Formula	Symmetry	Case	Functional	Volume per atom [Å3/atom]	experiment
Zr₂CaBaO₆	P4/mmm, tetragonal	at 6 GPa	PET-OMat-S (machine-learned potential)	14.1	-
Al₁₂Mn₄LuMg₁₂	I4̄2m, tetragonal	-	DFT (PBE)	18.6	-
B2 PtTi	Pm3̄m, cubic	-	PW91+SOC	16.1	volume = 16.26 Å³/atom (diffraction)
IrCoMo	Imma, orthorhombic	-	DFT (PBEsol)	13.4	-
Ga₂Ti	P6/mmm, hexagonal	-	SCAN	15.3	-
ZnMgSe₂	Cm, monoclinic	-1.6% biaxial strain in the (100) plane	DFT (r2SCAN)	24.0	-
fluorite-type SrCl2	Fm-3m	-	DFT (PBE)	29.1	volume = 28.30 Å³/atom (diffraction)
Ba2SnPbO6	P4/mmm	-	BLYP	16.8	-
ZnTe	P63mc	+0.75% uniaxial strain along [11-20]	DFT (PBE)	30.7	unstrained ZnTe (F-43m): volume = 28.08 Å³/atom (diffraction)
Mg₃Sc	Pm3̄m, cubic	-	DFT (PBEsol)	22.5	-
VSiC₂	P3m1, trigonal	-1.6% biaxial strain in the (0001) plane	DFT (PBEsol)	10.6	-
Mn3Ir	P63/mmc	-	PET-OMAD-S (machine-learned potential)	11.2	-